## cubic germanium monosulfide (space group Fm-3m)
GW (G0W0 from PBE) results
remark: doubtful: the gap is so narrow that the bands may be crossed or inverted
calculated bandgap: 0.10 eV
observed: GeS (orthorhombic layered, Pnma): band gap = 1.69 eV (80 K, optical absorption)